With PBE+D3(BJ), we obtain for 1T-Nb2CS2 a lattice constant a of 3.241 Å, a lattice constant c of 8.430 Å, a density of 5.673 g/cm³, a mean distance to the nearest neighbour of 2.324 Å and a mean spacing of the layers of 8.430 Å. As measured, it has a = 3.269, c = 8.547 Å (diffraction).
With PBEsol, we obtain for Co2 Ge1 S2 Se1 [P2_1] a shortest distance between two atoms of 2.169 Å.
With PET-OMat-S (machine-learned potential), we obtain for Zn on the B site in B1 Ga1 N1 Sb1 [R3m] (site fraction 1/7) (remark: doubtful: it includes the strain energy of another functional's geometry) a substitution energy of 0.91 eV.
Calculations on an isolated sheet of S1 Se1 W1 [R3m] (1-layer slab) with PBE+D3(BJ) (remark: doubtful) yield an electron affinity of 3.95 eV.
Calculations on In on the Si site in Mo3 Si1 [Fm-3m] (site fraction 1/8) with r2SCAN yield a lattice constant a of 6.215 Å, a mean distance from the doped site to its 8 nearest neighbours of 2.764 Å and a change in volume per atom of 1.841 %.
With r2SCAN, we obtain for the (001) surface of CsBaI3 [Pnma] (10.1 Å film) a surface energy of 0.15 J/m2.
With PBEsol, we obtain for Cu on the Pt site in Pd2 Pt1 [P-3m1] (site fraction 1/9) a substitution energy of -0.10 eV.
Calculations on SC16 AlAs(001) (3.5-Å-thick slab) with r2SCAN yield a mean distance to the nearest neighbour of 2.390 Å, a distance between the film's outermost nuclei of 2.167 Å and a shortest distance between two atoms of 2.390 Å.
Calculations on N1 Nb1 Ta1 [P31m] with PBEsol yield a density of states within about 0.4 eV of the Fermi level of 0.392 states/eV per atom, a shear modulus (Hill average) of 148.5 GPa, a Young's modulus (Hill average) of 380.8 GPa, an elastic constant C11 of 477.3 GPa, an elastic constant C12 of 178.1 GPa and an elastic constant C13 of 209.6 GPa.
With HSE06, we obtain for Si(110) (9.6 Å film with H-terminated surfaces) an electron affinity of 3.41 eV.
With SevenNet-l3i5 (machine-learned potential), we obtain for Mo1 W2 [C2/m] a volume of 16.1 Å³/atom.
With PBEsol, we obtain for Ge3 Si2 Sn1 [I-4m2] an elastic constant C33 of 117.0 GPa, an elastic constant C44 of 55.22 GPa, a Poisson's ratio (Hill average) of 0.232, a Vickers hardness (empirical estimate) of 6.945 GPa, a longitudinal speed of sound in a polycrystal of 5.349 km/s and a transverse speed of sound in a polycrystal of 3.158 km/s.
Calculations on the (110) facet of orthorhombic tridymite (SiO2) [C222_1] (4.3-Å-thick slab) with HSE06@PBE yield a theoretical smallest direct gap of 7.407 eV. Measurements on bulk SiO2 (P42/mnm) find an optical gap of 8.75 eV (single crystal, 290 K, optical absorption threshold).
Calculations on As4 Nb1 O20 Ta3 [Pm] with SevenNet-0+D3(BJ) (machine-learned potential) yield a highest zone-centre vibration of the computed cell of 1060 cm⁻¹ and an energy of mixing from TaAsO5 and NbAsO5 in the Pnma structure of 0.069 meV/atom.
Calculations on Cs2 Ge1 I6 Pb1 [P4/m] with TPSS yield a hole mass (harmonic mean over directions) of 0.168 m_e.
Calculations on Ga1 In2 Sb3(100) [I-4m2] (4.6-Å-thick slab) with PBE yield a mean distance to the nearest neighbour of 2.744 Å, a distance between the film's outermost nuclei of 3.273 Å and a shortest distance between two atoms of 2.648 Å.